{"formula": "O5Sn2Zn", "sg": "Cmcm, No. 63", "xc": "the study of doping limits (r2SCAN, against HSE06's band edges)", "n-type Fermi-level pinning position below the conduction band edge [eV]": -0.81, "p-type Fermi-level pinning energy above the valence-band maximum [eV]": 1.46}
{"formula": "O3Rb2Sn2", "sg": "R-3m, No. 166", "xc": "HSE06+D3", "volume per atom [A^3/atom]": 22.0, "experimental value": "volume 23.07 Å³/atom (diffraction)"}
{"formula": "Pt5TaTi2", "sg": "Ibam, No. 72", "xc": "DFT-r2SCAN", "net spin moment [μB per atom]": 0.00}
{"formula": "Ti5In3", "sg": "P4/mmm", "xc": "DFT-r2SCAN", "G [GPa]": 45, "Young modulus [GPa]": 119}
{"formula": "defect chalcopyrite HgGa2Se4", "sg": "I-4", "xc": "r2SCAN+rVV10", "Wulff shape elongation": 1.06, "equilibrium crystal shape (ECS) flatness": 1, "dominant facet family's share of the equilibrium crystal shape (ECS) area [%]": 48, "mean surface energy of the equilibrium morphology [J/m^2]": 0.56, "nanoparticle formation energy (size 5 nm) [eV/atom]": -0.483, "particle sphericity from the Wulff construction": 0.95}
{"formula": "C2CaO6Rb2", "sg": "R-3m, No. 166", "xc": "DFT-r2SCAN", "net spin moment [μB per atom]": 0.00}
{"formula": "Te3Zr", "sg": "P21/m, No. 11", "case": "scheme: MBD-FI, parts: layers", "xc": "HSE06+MBD-FI (on r2SCAN+rVV10's structures)", "exfoliation energy at the HSE06+MBD-FI level [meV/Å^2]": 25.88}
{"formula": "NiAuIn", "sg": "P63/mmc", "xc": "DFT-r2SCAN", "heat of formation [eV/atom]": -0.07}
{"formula": "Hf3ZrO8", "sg": "P1", "xc": "DFT-r2SCAN", "G [GPa]": 115, "Young modulus [GPa]": 294}
{"formula": "Ca7Sc16Se32Sr", "sg": "C2/m, No. 12", "case": "(22-1)-oriented surface", "xc": "DFT-r2SCAN", "surface energy [J/m^2]": 0.42}
{"formula": "B2BaHfO6", "sg": "R-3c, No. 167", "case": "(0001)-oriented surface", "xc": "r2SCAN+rVV10", "ionization potential [eV]": 4.39}
{"formula": "Al4MgSc5", "sg": "P4/mmm, No. 123", "xc": "DFT-r2SCAN", "volume per atom [A^3/atom]": 19.9}
{"formula": "MgCd3S4", "sg": "P-43m", "case": "Tl on Cd's site", "xc": "the study of a defect (r2SCAN+rVV10, against HSE06's band edges, with one trapped carrier's self-interaction removed)", "defect formation energy for a midgap Fermi level, minimized over the allowed atomic chemical potentials [eV]": 0.21}
{"formula": "alpha-Al2O3", "sg": "R-3c", "case": "(0001) surface", "xc": "r2SCAN+rVV10", "surface energy [J/m^2]": 2.12, "experimental value": "Al2O3 (R-3c): mean surface energy 1 J/m² (from equilibrium with liquid nickel, sessile drop)"}
{"formula": "Be8Si8Sb15Se", "sg": "C2", "xc": "HSEsol", "mass density [g/cm3]": 4.85, "E_compound − E_competing phases [meV atom⁻¹]": 98}
{"formula": "alpha-CTa2", "sg": "P-3m1, No. 164", "case": "(0001)-oriented surface", "xc": "DFT-r2SCAN", "WF [eV]": 4.95}
{"formula": "Cd4Te3Se", "sg": "Pmm2", "xc": "r2SCAN+rVV10", "mass density [g/cm3]": 5.74, "E_compound − E_competing phases [meV atom⁻¹]": 8, "cohesive energy of the solid [eV/atom]": 2.49}
{"formula": "Y3PTe3", "sg": "P21/m", "xc": "r2SCAN+rVV10", "net spin moment [μB per atom]": 0.00}
{"formula": "Mn3Pd7", "sg": "C2/m, No. 12", "xc": "DFT-r2SCAN", "volume per atom [A^3/atom]": 14.9}
{"formula": "BiCuSb14Te24", "sg": "Cm, No. 8", "xc": "r2SCAN+rVV10", "calculated band-gap energy [eV]": 0.00}
{"formula": "dolomite C2CaMgO6", "xc": "DFT-HSE06", "calculated smallest direct gap [eV]": 7.68}
{"formula": "AuLaZn3", "sg": "Cmcm, No. 63", "xc": "DFT-r2SCAN", "heat of formation [eV/atom]": -0.51}
{"formula": "Ge4O10Ti", "sg": "P-1, No. 2", "xc": "DFT-r2SCAN", "heat of formation [eV/atom]": -2.10}
{"formula": "Cs4O5Rh", "sg": "I4, No. 79", "xc": "DFT-r2SCAN", "remark": "the magnetic order is undecided", "net spin moment [μB per atom]": 0.30}